Computed values

Hartree-Fock run on cadmium tin phosphide chalcopyrite, silicon dopant on a tin site, site fraction 1/8 finished: theoretical widest gap near the Fermi level = 7.029 eV, theoretical gap between filled and empty levels = 7.029 eV [expt.: undoped CdSnP2 (chalcopyrite, I-42d): band gap = 1.17 eV (direct, lowest interband transition A)]
HSE06 run on ordered HfS1.5Se0.5, neutral selenium-site vacancy (site 2 of 2) in a sheet, 36-site supercell finished: theoretical widest gap near the Fermi level = 2.012 eV
HSE06 run on tetragonal Cu2ZnSnS4 (CZTS) [I-4], iodine dopant on a sulfur site, I doping level: 12.5% finished: theoretical widest gap near the Fermi level = 0.455 eV, theoretical gap between filled and empty levels = 0.000 eV
DD-r2SCANH run on tetragonal ScOF (scandium oxyfluoride) [P4_12_12], chlorine dopant on an oxygen site, Cl doping level: 25% finished: theoretical widest gap near the Fermi level = 5.552 eV, net spin moment of the cell = 1 μB, largest spin moment on one atom = 0.213 μB
HSE06 run on Rb2Ag2SeTe [P-6m2], neutral Ag-on-Te antisite, 24-atom cell (remark: doubtful: the moment doesn't fit the electron count, so bands are partly filled on this k-mesh) finished: theoretical widest gap near the Fermi level = 1.135 eV, theoretical gap between filled and empty levels = 0.000 eV, net spin moment of the cell = 0.750 μB, largest spin moment on one atom = 0.056 μB
HSE06 run on monoclinic NbSe8Zn7 [Cm], dopants close together finished: theoretical widest gap near the Fermi level = 0.804 eV, theoretical gap between filled and empty levels = 0.239 eV, net spin moment of the cell = 6 μB
HSE06 run on tetragonal C4FeHgN4S4 [I-4], boron dopant on a carbon site, B doping level: 12.5% (remark: doubtful) finished: theoretical widest gap near the Fermi level = 1.702 eV
HSE06 run on HgCdSTe [R3m], P substituting for S, 1 in 7 finished: theoretical widest gap near the Fermi level = 0.202 eV, theoretical gap between filled and empty levels = 0.000 eV
HSE06 run on antifluorite lithium oxide, chromium dopant on a lithium site, site fraction 1/32 (remark: doubtful) finished: theoretical widest gap near the Fermi level = 2.884 eV [expt.: undoped Li2O (Fm-3m): optical gap = 6.6 eV (optical absorption)]
PBEsol run on orthorhombic ordered Hg0.5Zn0.5S [Pna2_1] finished: theoretical widest gap near the Fermi level = 0.649 eV, theoretical gap between filled and empty levels = 0.649 eV
r²SCAN run on cubic Ba2O6SeSr [Fm-3m], hydrogen dopant on an oxygen site, site fraction 1/24 (remark: doubtful: a missing or small moment may come from starting with too little spin, or none) finished: theoretical widest gap near the Fermi level = 1.836 eV, theoretical gap between filled and empty levels = 0.000 eV
LDA run on tetragonal Ir2Se4Zn [I4_1/amd] finished: theoretical widest gap near the Fermi level = 0.514 eV, theoretical gap between filled and empty levels = 0.514 eV
HSE06 run on Rb4IrO4 [I4/m] (remark: not the ground state) finished: theoretical widest gap near the Fermi level = 2.238 eV, theoretical gap between filled and empty levels = 2.238 eV, largest spin moment on one atom = 1.446 μB
HSE06 run on rock salt zinc oxide, calcium dopant on a zinc site, site fraction 1/27 finished: theoretical widest gap near the Fermi level = 2.771 eV, theoretical gap between filled and empty levels = 2.771 eV [expt.: undoped ZnO (hexagonal): band gap = 3.3 eV (4 K, direct)]
HSE06 run on cubic TiSiO4 (titanium orthosilicate) [F-43m], niobium dopant on a titanium site, site fraction 1/4 finished: theoretical widest gap near the Fermi level = 5.255 eV, theoretical gap between filled and empty levels = 0.000 eV, net spin moment of the cell = 1 μB, largest spin moment on one atom = 0.662 μB
HSE06 run on SnB2TiO6 [R-3] finished: theoretical widest gap near the Fermi level = 3.348 eV, theoretical gap between filled and empty levels = 3.348 eV